crystal; space group; case; theory; remark; average volume per atom [Å3/atom]; observed
Al6CaPt2Sr; Amm2; -; PBEsol; -; 20; -
tetragonal AgGaS2; -; ε_biax = +3.6% in the (100) plane; r²SCAN; -; 22; unstrained AgGaS2 (I-42d): volume 21.30 Å³/atom (diffraction)
Cd2Pb3S5; C2/m; -; SevenNet-l3i5 (machine-learned potential); -; 25; -
HfNi2Sb; Fm-3m; -; SevenNet-0 (machine-learned potential); -; 15; -
MoSe2Te6W3; P3m1; -; r2SCAN+rVV10; -; 24; -
AsB2Sb; R3m; -; PBEsol; -; 16; -
Ag3Co2Cu2; C2/m; -; MACE-MPA-0 (machine-learned potential); -; 14; -
BaAg2C2O6; P-3; -; rev-vdW-DF2; -; 15; -
C16H28N2S2Zn; C2; -; HSE06+D3; -; 9; -
Xe; Im-3m; at 4.5 GPa; PET-OMAD-S+D3(BJ) (machine-learned potential); -; 38; -
Cu2MgSSiTe3; Pc; -; MACE-MPA-0 (machine-learned potential); -; 26; -
Ag2In2MgSr; P-3m1; ε_biax = +1% in the (0001) plane; r²SCAN; -; 25; -
ZnPbO3; R32; -; PBEsol; -; 12; -
Sr2Mg2ZnHg3Si4; P1; -; PET-OMAD-S (machine-learned potential); doubtful; 21; -
CuHS; Aem2; -; r2SCAN+D3(BJ); -; 15; -
CrIr2Ni; I-4m2; -; r²SCAN; -; 13; -